## alpha-CTa2, (10-10) face, t_film = 16.1 Å
DFT-PBE results
density of states within about 0.2 eV of the Fermi level: 0.582 states/eV per atom

## ordered Sn0.25Si0.75 (P3m1, no. 156), (11-20) face, 8.0 Å film with H-terminated surfaces
DFT (LDA) results
ionization energy: 4.88 eV

## ordered K0.8Na0.2Cl (R-3m, no. 166)
DFT-PBE results
energy of formation: -1.94 eV/atom

## PtS-type OPt
PET-OMat-S (machine-learned potential) results
volume: 13.2 Å³/atom
observed: volume 12.34 Å³/atom (diffraction)

## AlAs3Ga2 (Imm2, no. 44), (100) face, t_film = 10.2 Å
PBEsol+D3(BJ) results
remark: doubtful: it includes the strain energy of another functional's geometry
surface energy: 1.01 J/m2

## La-123 (Ba2Cu3LaO7)
RPBE results
remark: doubtful
density of states within about 0.4 eV of the Fermi level: 0.358 states/eV per atom

## MoN2V (P-6m2, no. 187)
PET-MAD-S 1.6 (machine-learned potential) results
energy of formation: -0.89 eV/atom

## zinc-blende SZn (F-43m, no. 216)
RPBE results
remark: doubtful: it includes the strain energy of another functional's geometry
energy of formation: -0.74 eV/atom
observed: formation enthalpy -206 kJ/mol (zincblende, 298.15 K)